| Compound | Symmetry | Case | Theory | Result | observed |
|---|---|---|---|---|---|
| Al2Ga2N2PAs | Pm | 3 + 3 superlattice | DFT-PBEsol | mean nearest-neighbour distance of Ga 2.032 Å; mean nearest-neighbour distance of Al 1.951 Å | - |
| Ti2TaVMo2 | Imm2 | 1 + 1 superlattice | PET-OMAD-S (machine-learned potential) | V/N 16.0 Å3/atom | - |
| Al3P2As | Cm, #8 | - | DFT-PBEsol | V/N 21.2 Å3/atom | - |
| In2Ga2Sb3As | Cm, #8 | superlattice period 1 + 1 | MACE-MPA-0+D3(BJ) (machine-learned potential) | bulk elastic modulus 50 GPa | - |
| BaCdAsF | P4/nmm | - | PET-MAD-S 1.6 (machine-learned potential) | V/N 23.5 Å3/atom | - |
| TaSeS | R3m, #160 | superlattice period 2 + 2 | rev-vdW-DF2 | near-Fermi-level density of states (DOS, window half-width ≈ 0.4 eV) 0.542 states/eV per atom | - |
| rhombohedral Bi | R-3m, #166 | - | DFT-PBE | length of lattice vector a 4.582 Å; cell length c 12.16 Å; volumetric mass density 9.413 g cm⁻³; mean distance to the closest neighbouring atom 3.107 Å; average distance from Bi to its 3 nearest neighbors 3.107 Å | a = 4.546, c = 11.862 Å (rhombohedral layered (hexagonal setting), single crystal, 300 K, X-ray diffraction), density 9.8 g/cm³ (A7, 293 K) |
| TaSnC2 | P63mc | - | SCAN | computed band-gap energy 0.00 eV | - |
| LaYGe4 (lanthanum yttrium germanide) | P6/mmm, #191 | superlattice period 1 + 1 | DFT-r2SCAN | volumetric mass density 6.319 g cm⁻³; mean distance to the closest neighbouring atom 2.773 Å; length of lattice vector a 4.386 Å; cell length c 8.176 Å; average distance from La to its 12 nearest neighbors 3.314 Å; average distance from Y to its 12 nearest neighbors 3.196 Å | - |
| SnBiSbTe4 | - | sheet | rVV10 | formation energy per atom -0.15 eV per atom | - |
| SnS2 | - | sheet, two layers, parallel, S over Sn | DFT (LDA) | E_vac − E_CBM 5.75 eV | - |
| NiBr2 (nickel bromide) | - | two-dimensional (2D) nanosheet, 180°-twisted bilayer with Br directly above non-interfacial Br | DFT-HSE06 | maximum site-projected spin moment 1.536 Bohr magnetons | - |
| Ca2SrMgSi2 (calcium strontium magnesium silicide) | Pmc2_1, #26 | superlattice period 1 + 1 | DFT-PBE | V/N 27.0 Å3/atom | - |
| Ga2AlBN2As2 | Pm, #6 | superlattice period 1 + 1 | DFT-PBE | near-Fermi-level density of states (DOS, window half-width ≈ 0.4 eV) 0.095 states/eV per atom | - |
| ZrNbTi2Ge4 (zirconium niobium titanium germanide) | P2/m, #10 | superlattice period 2 + 2 | DFT-PBEsol | volumetric mass density 7.082 g cm⁻³; mean distance to the closest neighbouring atom 2.637 Å; length of lattice vector a 4.798 Å; lattice parameter b 3.753 Å; cell length c 14.89 Å; β (conventional cell) 93.85 degrees | - |
| K4Cl2IBr | P2/m, #10 | superlattice period 1 + 1 | MACE-MPA-0 (machine-learned potential) | V/N 37.0 Å3/atom | - |